DFT results

Calculations on Cu3TaTeSe2S (space group #8) (temperature: 300) with Boltzmann equation in PET-MAD, on a structure that the potential relaxed and DFT didn't yield a share of the lattice thermal conductivity that is tunnelling between modes at 300 K by the Boltzmann equation in a learned potential of 1.46 %, a share of the heat-carrying phonons' scattering that is by four-phonon collisions at 300 K by the Boltzmann equation in a learned potential of 10.1 %, a free path beyond which half of the heat is carried at 300 K by the Boltzmann equation in a learned potential of 103.1 nm, a lattice thermal conductivity along a at 300 K by the Boltzmann equation in a learned potential of 4.31 W/(m K), a lattice thermal conductivity along b at 300 K by the Boltzmann equation in a learned potential of 4.35 W/(m K) and a lattice thermal conductivity along c at 300 K by the Boltzmann equation in a learned potential of 4.15 W/(m K).
Calculations on Ba4Sr8Ca (space group #166) with DFT (LDA) yield a density of 3.37 g/cm³, an energy above competing phases of 11 meV/atom and a states at Fermi level of 1.36 per eV per atom.
With r2SCAN+rVV10, we obtain for Tb3CuSnSe7 (space group #173) (remark: 4f moments left out) a magnetic moment of 0.00 μB/atom.
In the lab, Cu2SiS3 (Cmc21) shows a density of 3.81 g/cm³ (high-temperature form). In the lab, Cu2SiS3 (Cc) shows a band gap of 2.56 eV (powder). Calculations on Cu2SiS3 (space group #36) with HSE06+D3 yield a theoretical least direct gap of 2.75 eV, a density of 4.08 g/cm³ and an energy above competing phases of -32 meV/atom.
With DFT-HSE06, we obtain for Y3InO6 (space group #206) a formation energy of -3.17 eV/atom.
Calculations on CaCuSb (space group #194) with DFT-r2SCAN yield a magnetic moment of 0.00 μB/atom.
Experimentally, MgBr2 (P-3m1) has a density of 3720 kg/m³ (298 K). With r2SCAN+U, we obtain for MgBr2 (space group P-3m1) a density of 3.64 g/cm³ and an energy above competing phases of -914 meV/atom.
With DFT-r2SCAN, we obtain for Ce2FeO5 (space group #62) a shear modulus of 55 GPa and a Young's modulus of 147 GPa.